Calculated properties

* Cs2PbClF6 (space group Fm-3m): DFT-PBEsol calculated band gap E_g 0.00 eV
* matlockite-type BaFCl (space group P4/nmm), ε_biax = +2.4% in the (001) plane: HSE06@PBE calculated E_g (direct) 6.966 eV
* Ni2CuSn (space group Pmm2): DFT-PBEsol calculated band gap E_g 0.00 eV
* HfTiVN3 (space group P-3m1): DFT-r2SCAN volume 9.9 Å³ per atom
* Li3Ni3AgO8 (space group R-3m), at a pressure of 15 GPa: PET-OMat-S (machine-learned potential) volume 8.7 Å³ per atom
* α-Ge3N4, +2% biaxial strain in (10-10), no Poisson relaxation: PET-OMAD-S (machine-learned potential) elastic strain energy 12.16 meV atom⁻¹, average in-plane stress (tensile positive) 7.655 GPa
* CaTiO3 (space group P4mm): DFT-PBEsol mass density 3.892 g/cm^3, average nearest-neighbor distance 1.967 Å, a-axis length 3.801 Å, lattice parameter c 4.015 Å, mean Ca-site bond distance (CN = 8) 2.564 Å; vs experimental value: CaTiO3 (Pnma): density 4 g/cm³
* monoclinic NaOH (space group P2_1/m), ε_biax = -1% in the (001) plane: DFT-HSE06 calculated band gap E_g 4.89 eV
* Hf3SnO8 (space group I-42m): rVV10+U volume 11.7 Å³ per atom
* TaGe (space group I4_1md): DFT-PBE DOS within ~0.2 eV of E_F 0.856 states/eV per atom, average v_F 2.365 10⁵ m/s
* Sr2HfSnO6 (space group I4/m): DFT-PBEsol calculated E_g (direct) 4.188 eV
* wurtzite LiBr: PET-OMAD-S+D3(BJ) (machine-learned potential) bulk elastic modulus 23 GPa; vs experimental value: LiBr (NaCl structure, Fm-3m): bulk modulus 23.8 GPa (298 K, adiabatic)
* Zn2NBr, two-dimensional (2D) nanosheet, both in-plane lattice constants changed by -1%: HSE06@PBE calculated E_g (direct) 1.789 eV
* InTe3 (space group R3m): AM05 ΔE_f -0.03 eV/atom
* Ti3MoSi3Ge (space group Pm), -2% biaxial strain in the (001) plane: DFT-PBEsol volume 14.3 Å³ per atom
* antiperovskite Ca3SnO, ε_biax = -1.5% in the (001) plane: DFT-PBEsol volume 21.4 Å³ per atom; vs experimental value: unstrained Ca3SnO (Pm-3m): volume 22.59 Å³/atom (diffraction)
* ZrTi2N3 (space group I4/mmm), +2% biaxial strain in (001), no Poisson relaxation: PET-MAD-S 1.6 (machine-learned potential) elastic strain energy 15.43 meV atom⁻¹, average in-plane stress (tensile positive) 11.13 GPa
* double perovskite LiSr2ReO6 (space group Fm-3m), +1% uniaxial strain along [111]: PET-MAD-S 1.6 (machine-learned potential) elastic strain energy 0.650 meV atom⁻¹, uniaxial stress σ (positive in tension) 1.780 GPa
* GaAlO3 (space group Cm), ε_biax = -1.5% in the (100) plane: PBE0@PBE calculated band gap E_g 5.83 eV; vs experimental value: GaAlO3 (alloy, R-3c): band gap 6.45 eV (film, XPS energy-loss onset)
* Ti2GeSi3 (space group Aem2): DFT-r2SCAN DOS within ~0.4 eV of E_F 0.703 states/eV per atom
* PbSi9 (space group I-4): WC electron band mass 0.26 mₑ
* MnCoP (space group P-62m), ε_biax = +1.2% in the (0001) plane: DFT-PBE total magnetic moment per atom 1.02 μB/atom; vs experimental value: unstrained MnCoP (Pnma): net moment 1.01 μB/atom (from the magnetisation)
* CaIn2SiGe (space group I4mm): SevenNet-0 (machine-learned potential) lowest zone-centre optic mode frequency (negative when imaginary) 12.93 1/cm
* Sr2ZrRuO6 (space group I4/m), at a pressure of 1.5 GPa: DFT-PBEsol volumetric change -0.850 %